Calculated properties

- Pd6In2SnSb [P-6m2]: HSE06 hybrid DFT electronic DOS in a window of about ±0.2 eV centered on the Fermi energy 0.363 states/eV per atom
- Ba2Zr2S5 [P4/mmm]: DFT (PBEsol) bulk modulus K 64 GPa
- PdCo2Sn4 [C2/m]: DFT (PBEsol) electronic DOS in a window of about ±0.2 eV centered on the Fermi energy 0.652 states/eV per atom, GH 52.63 GPa, E_VRH 137.8 GPa, Poisson's ratio (Hill) 0.309, longitudinal wave velocity of the polycrystalline aggregate 4.577 km/s, polycrystalline transverse sound velocity 2.404 km/s
- SbSeBr [P63mc], on the lattice of SbSeCl: GW (G0W0@PBE) calculated bandgap 1.21 eV [experimental value: unstrained SbSeBr (Pnma): band gap 1.92 eV (single crystal, photoconductivity spectrum)]
- BiNbO4 [Cmcm]: DFT (PBEsol) calculated bandgap 2.51 eV [experimental value: BiNbO4 (phase not stated): band gap 2.6 eV]
- O1-NiO2 [P-3m1]: TM hole effective mass mh* harmonically averaged over directions 3.521 m_e
- PtCo2CuRuAl5 [Cm], uniaxially strained by +1.5% along [010]: EV93 electronic DOS in a window of about ±0.2 eV centered on the Fermi energy 0.616 states/eV per atom
- Nb6Co7 [R-3m], same cell size and shape as Nb6Pd7: DFT (PBEsol) electronic DOS in a window of about ±0.4 eV centered on the Fermi energy 1.415 states/eV per atom, electron spin polarization in an energy window around EF -10.71 %, largest atomic spin magnetic moment 1.447 μ_B
- Ag6InGe [Fmmm]: SevenNet-0 (machine-learned potential) lowest ω_opt(Γ) (< 0 if imaginary) 44.44 cm-1
- chalcopyrite CuInTe2, (001) biaxial strain, ε = -1%: HSE06 hybrid DFT mean atomic volume 30.2 Å^3/atom [experimental value: unstrained CuInTe2 (I-42d): volume 29.33 Å³/atom (diffraction)]
- Pd7AgCuSn3 [Imm2]: MACE-MPA-0 (machine-learned potential) GH 35.12 GPa, E_VRH 96.30 GPa, Poisson's ratio (Hill) 0.371, longitudinal wave velocity of the polycrystalline aggregate 4.009 km/s, polycrystalline transverse sound velocity 1.815 km/s, elastic Debye temperature θD 239.2 K
- In2TaNbO8 [P2]: PET-MAD-S 1.6 (machine-learned potential) mean atomic volume 12.0 Å^3/atom
- CsICl6 [R-3]: PBEsol+D3(BJ) mean atomic volume 27.9 Å^3/atom
- famatinite Cu3SbS4 [I-42m]: r2SCAN meta-GGA mean atomic volume 19.4 Å^3/atom [experimental value: volume 19.49 Å³/atom (diffraction)]
- K2UO4 [Cmmm]: HSE06 hybrid DFT formation energy per atom -2.74 eV atom⁻¹ [experimental value: K2UO4 (I4/mmm): formation enthalpy -1921.3 kJ/mol, or -2.8447 eV/atom (298 K)]
- CuTa2O6 [Cmmm]: r2SCAN meta-GGA largest atomic spin magnetic moment 0.688 μ_B, ΔE relative to the P42/mnm configuration 33.62 meV atom⁻¹